DFT results

aurous iodide in P4_2/ncm by r2SCAN+rVV10 => G-modulus 8 GPa, E-modulus 21 GPa
Y3GaO6 in Cmc21, temperature: 300, grain: 1 by r²SCAN => phonon thermal conductivity along the c axis at room temperature from r2SCAN Boltzmann transport calculations 7.20 W/m·K
Co2CuGe2 (cobalt copper germanide) in Pnma by r²SCAN => net magnetization 0.00 Bohr magnetons per atom
Ba2Zn3Si (barium zinc silicide) in Fmmm by Meep, on r2SCAN => WGP extinction ratio at 193 nm 8.3 dB, TM transmittance of the wire-grid polarizer at 193 nm 23 %
UGa2 in P6/mmm by r²SCAN => maximum on-site magnetic moment 2.56 Bohr magnetons, net magnetization 0.00 T, absolute DOS spin polarization at E_F 0.00 %, FM stabilisation energy against the most favourable competing order -93.5 meV per magnetic atom; vs measured: ordered moment = 3 μB (for U, neutron diffraction), saturation moment per atom = 0.903 μB (AlB2 type, single crystal, 4.2 K)
MgZnTi2O6 in R3 by r2SCANh, of the electrons alone, at long wavelengths => refractive index anisotropy (Δn) 0.228, refractive index n 2.138
RbScO2 (rubidium scandium oxide) in P6_3/mmc by r²SCAN => largest eigenvalue of κ_lat (r2SCAN, phonon BTE, T = 300 K) 9.99 W/m·K
BaSrCeBiO6 in P-1 by r2SCAN+rVV10 => density ρ 6.86 g/cc, E_compound − E_competing phases 39 meV/atom, energy of cohesion 5.56 eV/atom
Sc4TiN5 in C2/m by r²SCAN => enthalpy of formation -2.14 eV/atom
TiGe2O6 in C2/c by perturbation theory (r2SCAN+U) => AMSET input high-frequency relative permittivity 3.7
CdBeS2 in Pna21 by r²SCAN => G-modulus 35 GPa, E-modulus 90 GPa
CdZn4Se5 in I-4m2 by r²SCAN => enthalpy of formation -0.82 eV/atom